1. TlTaCl6 (P-3m1): PBE volume 50.5 Å³ per atom
2. KFe$_{2}$P$_{2}$ (I4/mmm, No. 139): PBE volume 18.3 Å³ per atom
3. Hf$_{2}$SnC MAX phase: r2SCAN volume 17.3 Å³ per atom
4. MnCr$_{2}$NbO$_{8}$ (Imm2, No. 44): r2SCAN+U volume 10.1 Å³ per atom
5. TaIr$_{7}$ (P4/mmm, No. 123): r2SCAN volume 14.6 Å³ per atom
6. KAlSiS$_{4}$ (I-4, No. 82): HSE06 volume 26.4 Å³ per atom
7. CuVF$_{8}$ (P2$_{1}$, No. 4): r2SCAN+U volume 13.0 Å³ per atom
8. PdF$_{2}$ (P2$_{1}$/c, No. 14): r2SCAN volume 12.9 Å³ per atom [experiment: PdF2 (P42/mnm): volume = 13.64 Å³/atom (diffraction)]